{"compound": "Li-Rh-Pb compound LiRhPb", "space_group": "Pnma", "method": "r²SCAN", "net spin moment [μ_B/atom]": 0.0}
{"compound": "zinc-blende ZnSe", "method": "G0W0 with the Wannier-Mott model (from r2SCAN)", "remark": "with the Wannier-Mott model standing in for that equation", "computed E_g^opt (G0W0+BSE) [eV]": 2.74, "measured": "band gap = 2.6 eV (cubic)"}
{"compound": "vacancy-ordered double perovskite Cs2PdBr6", "space_group": "Fm-3m", "system": "species: Br, start: crystal", "method": "r²SCAN", "reaction energy for loss of bromine as a solid [eV per Br atom]": 0.43, "relative mass loss Δm/m_0 for the first Br removal step [%]": 9.4}
{"compound": "CdMnO3 (cadmium manganese oxide)", "space_group": "Fd-3m", "method": "PBE", "max. atomic moment [μB]": 2.35, "magnetisation μ_0M [T]": 0.00, "E(lowest non-FM order) − E(FM) [meV per magnetic atom]": -9}
{"compound": "K2Mn3Te4 (potassium manganese telluride)", "space_group": "Ibam", "method": "r²SCAN", "average volume per atom [Å^3/atom]": 32}
{"compound": "Li4Pt5O12 (lithium platinum oxide)", "space_group": "P2/m", "method": "DD-r2SCANH with spin-orbit coupling", "E_g^dir − E_g (DD-r2SCANH) [eV]": 0.14}
{"compound": "Rb2OsO5 (rubidium osmium oxide)", "space_group": "P6_3/mmc", "method": "PBE", "computed band gap [eV]": 1.9}
{"compound": "lanthanum titanium trioxide", "space_group": "Imma", "method": "r²SCAN", "average volume per atom [Å^3/atom]": 12, "measured": "LaTiO3 (Pm-3m): volume = 12.05 Å³/atom (diffraction)"}
{"compound": "La2Mn4Si3H2", "space_group": "I4/mmm", "method": "r²SCAN", "crystal density [g/cm³]": 5.16, "energy above the convex hull of competing phases [meV atom⁻¹]": 64, "E_coh per atom [eV/atom]": 4.13, "total density of states (TDOS) at E_F [per eV per atom]": 0.08}
{"compound": "AuAlS2", "space_group": "R-3m", "method": "r2SCAN+rVV10", "heat of formation [eV/atom]": -0.8}
{"compound": "L12 Ni3Ga", "system": "double counting: fixed, kelvin: 600", "method": "PBEsol+DMFT at 600 K with a fixed double counting", "share of the density of states projected onto magnetic ions at the poorer gap edge in dynamical mean-field theory (0 if there is no gap or a wide band sets it) [%]": 0.0}
{"compound": "LaB6", "space_group": "Pm-3m", "method": "r²SCAN", "crystal density [g/cm³]": 4.72, "E_coh per atom [eV/atom]": 6.50, "total density of states (TDOS) at E_F [per eV per atom]": 0.11, "measured": "density = 4.73 g/cm³, cohesive energy = 6.249 eV per atom (atomisation enthalpy at 298 K, laser-induced fluorescence)"}
{"compound": "RbAg4Cl5 (rubidium silver chloride)", "space_group": "I-4", "method": "HSE06", "net spin moment [μ_B/atom]": 0.0}
{"compound": "Sr3Co2O5Cl2", "space_group": "I4/mmm", "method": "r2SCAN linear response, Monte Carlo", "Néel temperature from linear-response theory [K]": 593}
{"compound": "MgZrS2 (magnesium zirconium sulfide)", "space_group": "R-3m", "system": "spin-paired calculation", "method": "r²SCAN", "compression modulus [GPa]": 106}
{"compound": "Cs2RbBiF6", "space_group": "Fm-3m", "method": "r²SCAN", "G [GPa]": 7, "Young modulus [GPa]": 19}